First-principles data

- alpha-O₅V₂: HSE06+D3(BJ) calculated min. direct gap 3.740 eV; vs lab value: smallest direct gap = 2.3 eV (powder, diffuse reflectance)
- 2H delafossite CuInO₂: GW (G0W0@PBE) calculated min. direct gap 1.651 eV
- ordered W₀.₅Mo₀.₅S₂ [P6̄m2, No. 187]: hybrid DFT (HSE06) calculated min. direct gap 2.016 eV; vs lab value: W0.5Mo0.5S2 (alloy, P63/mmc): smallest direct gap = 1.92 eV (80 K, reflectance)
- phenacite-type Ge₃N₄: RPBE calculated min. direct gap 2.215 eV
- Al₂Cu₂Se₃Te [C2, No. 5]: mBJ calculated min. direct gap 1.560 eV
- willemite-II N₄Si₃ [I4̄3d, No. 220], ε_biax = -3% in the (111) plane: PBE0@PBE calculated min. direct gap 6.259 eV; vs lab value: unstrained N4Si3 (γ, spinel, Fd-3m): band gap = 5.05 eV (direct)
- BGaN₂ [Pmm2, No. 25]: rev-vdW-DF2 calculated min. direct gap 2.247 eV
- AuI [P42/ncm]: GW (G0W0@PBE) calculated min. direct gap 2.545 eV
- BiSSbTe₂, nanosheet, in-plane strain: +1%, biaxial: TPSS calculated min. direct gap 1.031 eV
- AlGaPSb [Pmm2, No. 25]: PBE0 (remark: doubtful: the step to a band edge, which was taken from another method's bands, may not hold here) calculated min. direct gap 1.781 eV
- fluorite O₂Zr, under an applied pressure of 9 GPa: PBE0 calculated min. direct gap 6.348 eV; vs lab value: O2Zr (monoclinic, P21/c) at ambient pressure: smallest direct gap = 5.3 eV (electron energy loss spectroscopy)
- rhombohedral BaTiO3 [R3m], -2% uniaxial strain along [0001]: hybrid DFT (HSE06) calculated min. direct gap 4.275 eV; vs lab value: unstrained BaTiO3 (tetragonal, P4mm): smallest direct gap = 3.05 eV (single crystal, 298 K, from k^2 extrapolation, optical absorption edge)
- CsLuO₆Ti₂ [Amm2, No. 38]: hybrid DFT (HSE06) calculated min. direct gap 4.528 eV
- O₅Ta₂ [C2/m, No. 12], input structure in space group C2/m: revPBE calculated min. direct gap 3.400 eV; vs lab value: O5Ta2 (Amm2): band gap = 4.0 eV (powder, diffuse reflectance)
- ordered GaP₀.₈₇₅As₀.₁₂₅ [F4̄3m, No. 216], +2.25% biaxial strain parallel to (111), zero out-of-plane strain: HSE06@PBE calculated min. direct gap 1.716 eV
- YAlN2 [P4/mmm], at 3 GPa: WC calculated min. direct gap 0.452 eV
- ordered Ge₀.₅Si₀.₅O₂ [P321, No. 150], +2% biaxial strain parallel to (0001), zero out-of-plane strain: DFT (PBEsol) calculated min. direct gap 3.763 eV
- LaLuO3 [P-3m1], at 6 GPa: PBE0@PBE calculated min. direct gap 6.218 eV; vs lab value: LaLuO3 (Pnma): optical gap = 5.6 eV (at an unstated temperature, on a single crystal)
- LuScO3 [R3m], on the lattice of InScO3: hybrid DFT (HSE06) calculated min. direct gap 5.227 eV
- AsCaFZn [P6̄m2, No. 187], under an applied pressure of 6 GPa: DFT (PBE) calculated min. direct gap 1.632 eV
- trigonal Se [P3221], +1.6% uniaxial strain along [11-20], other dimensions held: PBE+D3(BJ) calculated min. direct gap 0.474 eV; vs lab value: unstrained Se (P3221): smallest direct gap = 1.95 eV (at an unstated temperature)
- B₃Ga₂InN₆ [R3, No. 146], under an applied pressure of 3 GPa: hybrid DFT (HSE06) calculated min. direct gap 2.983 eV
- ordered Mg₀.₂₅Zn₀.₇₅O [Cc, No. 9], ε_biax = -3% in the (001) plane: HSE06@PBE calculated min. direct gap 3.151 eV; vs lab value: Mg0.25Zn0.75O (alloy, wurtzite, P63mc): band gap = 3.8 eV (film, 300 K, optical absorption)
- brookite (O₂Ti): DFT (PBEsol) calculated min. direct gap 2.299 eV; vs lab value: band gap = 3.2 eV (brookite, direct)
- Cs2PNO6 [Pm], +2% biaxial strain in the (100) plane, other dimensions held: PBE0@PBE calculated min. direct gap 5.813 eV
- Hf₂O₆Zr [P3̄m1, No. 164], under an applied pressure of 10 GPa: PBE+rVV10L calculated min. direct gap 3.844 eV
- Br₄Cl₂LaSc [Pm, No. 6]: HSEsol calculated min. direct gap 3.597 eV
- GaAlN2 [R3m]: GW (G0W0@PBE) calculated min. direct gap 4.077 eV
- AsK₂SbSn₂ [P3m1, No. 156], +1% uniaxial deformation along [11̄00]: hybrid DFT (HSE06) (remark: doubtful: the step to a band edge, which was taken from another method's bands, may not hold here) calculated min. direct gap 0.516 eV
- AgBr [Fm3̄m, No. 225], lattice parameters set to AgCl values: DFT (PBEsol) calculated min. direct gap 3.054 eV; vs lab value: unstrained AgBr (phase not stated): smallest direct gap = 4.44 eV (4.2 K, exciton peak plus binding energy, optical absorption)
- ZnCl2 [R-3m], at 0.5 GPa: HSE06@PBE calculated min. direct gap 5.776 eV
- ordered Ge₀.₂Si₀.₈C [P3m1, No. 156]: HSE06@PBE calculated min. direct gap 3.919 eV